Formula & Symmetry & Case & Functional & Remark & Result & measured \\
\hline
WHf3S5Se3 & Pm & - & r2SCAN & - & theoretical bandgap 0.00 eV & - \\
Hf2Ge & - & thin (101)-oriented layer, approximately 8 Å thick, with Al on the outermost Hf sites & PBE & - & WF 4.24 eV & - \\
cubic YNiSb & F-43m & - & r2SCAN+rVV10 & - & V/N 20.9 Å3/atom & volume 20.96 Å³/atom (diffraction) \\
hcp cadmium (10-10) & - & 12.7 Å thick film & PBE+D3 & doubtful & surface formation energy 0.61 J m-2 & Cd (phase not stated): mean surface energy 0.675 J/m² (563 to 573 K) \\
trigonal Al6As5P (10-10) & P31m & 18.1 Å thick film & r2SCAN+D3(BJ)-ATM & - & theoretical bandgap 1.92 eV & - \\
luzonite AlGa3As4 & P-43m & - & MACE-MPA-0 (machine-learned potential) & - & Hill-averaged shear modulus G_H 33.65 GPa; Young's modulus (Voigt–Reuss–Hill average) 86.81 GPa; ΔH_mix relative to GaAs (F-43m) and AlAs (F-43m) -1.264 meV/atom; ν (Hill average) 0.290; Vickers hardness (empirical model) 5.081 GPa; polycrystalline longitudinal sound velocity 4.912 km/s & - \\
monoclinic ordered HfTa0.5Nb0.5C2 & C2/m & neutral C vacancy (site 4 of 4), vs. pure elements, 32 atoms/cell & SevenNet-l3i5 (machine-learned potential) & - & formation energy 1.27 eV & - \\
monoclinic Pt4InSb (010) & C2/m & 5.9 Å thick film & r2SCAN & doubtful: it includes the strain energy of another functional's geometry & surface formation energy 1.45 J m-2 & - \\
TiFe & - & (110) film, about 8 Å thick & LDA & - & WF 4.76 eV & - \\
molybdenum disulfide (MoS2) & - & 2D slab & HSE06 & - & electron affinity 4.22 eV & - \\
monoclinic SrTaNO2 & C2/m & neutral O vacancy (site 4 of 4), periodic cell with 40 atoms & PBEsol & - & average nearest-neighbor outward relaxation at the defect site -0.026 angstrom; maximum change in position of a host atom 0.263 angstrom & - \\
Na2LiN3O6 & Imm2 & (010) surface, 15.4 Å film & r2SCAN+rVV10 & - & electron affinity 2.78 eV & - \\
trigonal CoNiTe4 (10-10) & P-3m1 & 10.0 Å thick film & PBE & - & surface formation energy 0.54 J m-2 & - \\
lonsdaleite germanium (11-20) & - & 8.1 Å layer with hydrogen surface passivation & PBEsol & doubtful: it includes the strain energy of another functional's geometry & surface energy referenced to the bulk and molecular H2 0.322 J m-2 & - \\
MgZnO2 & P3m1 & - & PW91 & - & E_f -2.11 eV per atom & - \\
monoclinic Al6Sb5As & Pm & neutral Sb vacancy (site 2 of 5), periodic cell with 24 atoms & PBEsol & doubtful & total spin magnetic moment of the cell 0.391 μ_B; largest atomic spin magnetic moment 0.026 μ_B & - \\